formula  space group  case  method  result  experiment
triclinic Ga1 O8 Ti3  P-1  -  r2SCAN+U  D_calc 4.11 g/cc; signed distance to the hull of all other phases (positive above) 123 meV/atom  -
monoclinic Cl12 La2 Zn3  C2/c  -  r2SCAN+rVV10  D_calc 3.50 g/cc; signed distance to the hull of all other phases (positive above) 57 meV/atom; cohesive energy E_c 3.77 eV per atom  -
rhombohedral K1 La1 Se2  R-3m  -  r2SCAN+rVV10  G 22 GPa; Young's modulus 56 GPa  -
rhombohedral Bi2 Hf3 N2  R-3m  (0001)-oriented surface  DFT-r2SCAN  WF 3.78 eV  -
triclinic Ca15 O48 Sb1 Sc1 Se15  P1  -  r2SCANh  D_calc 4.03 g/cc; signed distance to the hull of all other phases (positive above) 31 meV/atom  -
monoclinic LaMoO4Cl (lanthanum chloride molybdate)  P2_1/c  -  DFT-r2SCAN  magnetic moment 0.00 μ_B/atom  -
orthorhombic Ac2 Ga1 Ni2  Immm  (110)-oriented surface, no spin  DFT-r2SCAN  WF 2.27 eV  -
trigonal Al3 Co2  P-3m1  -  DFT-r2SCAN  D_calc 4.93 g/cc; signed distance to the hull of all other phases (positive above) 127 meV/atom; cohesive energy E_c 4.40 eV per atom; D(E_F) 0.70 per eV per atom  -
triclinic Ag1 O6 V1 W1  P-1  gap: HSE06, wavelength: 380, thickness: 500  r2SCAN with independent particles and HSE06's gap, where absorption reaches 1 per μm  photon energy at which the absorption coefficient reaches 1 μm⁻¹ 2.86 eV  -
rhombohedral Cu3 Rh8  R-3m  -  DFT-r2SCAN  bulk modulus B_0 243 GPa  -
monoclinic Mo1 Pt2  P2/m  -  DFT-r2SCAN  heat of formation -0.26 eV per atom  -
monoclinic Co3 Ni1 Si4  P2_1  -  DFT-r2SCAN  bulk modulus B_0 238 GPa  -
WB  I41/amd  -  DFT-r2SCAN  D_calc 11.10 g/cc; signed distance to the hull of all other phases (positive above) 1214 meV/atom; cohesive energy E_c 6.24 eV per atom; D(E_F) 0.47 per eV per atom  WB (tetragonal, I41/amd): cohesive energy 7.73 eV per atom (atomization energy from thermochemical data at 298 K); WB (α, tetragonal, I41/amd): density 16 g/cm³ (theoretical density)
NaZr6Ti3Nb6N12S6  P-62m  -  DFT-r2SCAN  volume per atom 13.9 Å^3/atom  -
cubic perovskite CsHgCl3  -  -  r2SCAN+rVV10  G 14 GPa; Young's modulus 38 GPa  -
orthorhombic Fr1 O6 Ta1 Te1  Imma  -  r2SCANh  calculated VBM–CBM gap 4.00 eV  -
monoclinic V3O7 (trivanadium heptaoxide)  Cc  (010)-oriented surface, on: anion  r2SCAN+rVV10  H adsorption energy at an anion site -0.99 eV  -
orthorhombic SrB2O4 (strontium metaborate)  Pbcn  -  DFT-PBEsol  calculated VBM–CBM gap 4.99 eV  -
trigonal Al1 La1 N2  P3_121  -  r2SCAN+rVV10  D_calc 5.54 g/cc; signed distance to the hull of all other phases (positive above) 6 meV/atom; cohesive energy E_c 6.04 eV per atom  -
hexagonal Hf4 N3 Sn2  P-6m2  -  DFT-r2SCAN  volume per atom 15.6 Å^3/atom  -
hexagonal LiBC (lithium borocarbide)  P6_3/mmc  -  G0W0@r2SCAN  calculated G0W0 band gap 1.70 eV  -
tetragonal Ir2 Pt1 Zr1  P4/mmm  (110)-oriented surface  DFT-r2SCAN  WF 4.44 eV  -
tetragonal As1 B2 P1  P-4m2  (100)-oriented surface  DFT-r2SCAN  E_surf 1.79 J/m^2  -
Co3Pd  P63/mmc  -  DFT-r2SCAN  largest site-resolved magnetic moment 2.05 Bohr magnetons; μ_0M 1.46 T; unsigned degree of spin polarisation at E_F 38 %; FM stabilisation energy against the most favourable competing order 95 meV per magnetic atom  -
monoclinic Bi15 Ni26 S16  Pm  -  DFT-r2SCAN  heat of formation -0.28 eV per atom  -
orthorhombic Mg5 Ni2 O8  Immm  -  r2SCAN+U  bulk modulus B_0 161 GPa  -
A15 Mo3Os  -  (211)-oriented surface  DFT-r2SCAN  E_surf 3.20 J/m^2  -
1T-NiTe2  P-3m1  -  r2SCAN+rVV10  bulk modulus B_0 55 GPa  bulk modulus 53.3 GPa (synchrotron powder XRD at room temperature)
orthorhombic PbUO4 (lead uranate)  Cmmm  -  DFT-r2SCAN  volume per atom 16.8 Å^3/atom  -
tetragonal Be2 Cd1 Mg1 Te4  I-4  -  r2SCAN+rVV10  D_calc 5.00 g/cc; cohesive energy E_c 3.21 eV per atom  -
MoRe2B  Cmcm  compare: mixture  LDA against the same mixture  E(compound) − E(competing-phase mixture) in DFT-LDA -15 meV/atom  -
rhombohedral Co10 Ni3 Si30  R-3m  -  DFT-r2SCAN  D_calc 4.73 g/cc; signed distance to the hull of all other phases (positive above) 34 meV/atom; cohesive energy E_c 5.03 eV per atom; D(E_F) 0.26 per eV per atom  -